Ti5Ru7 (P-3m1) | PBEsol | V/N 15.0 Å^3/atom
CdHg3S4 (Fmm2) | PET-OMAD-S (machine-learned potential) | V/N 25.2 Å^3/atom
Zr3Ga2 (P4/mbm, No. 127) | PBEsol | V/N 19.4 Å^3/atom [measured: volume 19.94 Å³/atom (diffraction)]
Cd3SbCl3 (Pm) | r2SCAN | V/N 33.3 Å^3/atom
Hf3TiTa4Si4 (Amm2, No. 38), ε_[010] = -3%, uniaxial | r2SCAN | V/N 17.1 Å^3/atom
Pt5S3Se6Te (P3m1, No. 156), ε_biax = +1.5% in the (0001) plane | rev-vdW-DF2 | V/N 20.2 Å^3/atom
Pt2Cu7 (P-31m, No. 162) | HSE06 | V/N 12.9 Å^3/atom
WTa2VC3 (R3m, No. 160) | r2SCAN | V/N 11.4 Å^3/atom
Sc2Ni9Ga (P4/mmm, No. 123), ε_biax = +1.2% in the (001) plane | LDA (remark: doubtful) | V/N 11.4 Å^3/atom
NaLiCuF6 (P-31c, No. 163) | PBEsol | V/N 12.1 Å^3/atom
Pd8SbP2 (C2/m), -1.5% biaxial strain in the (100) plane | r2SCAN | V/N 15.2 Å^3/atom
MoCo5Pt6 (Immm), at 6 GPa | PBEsol | V/N 12.9 Å^3/atom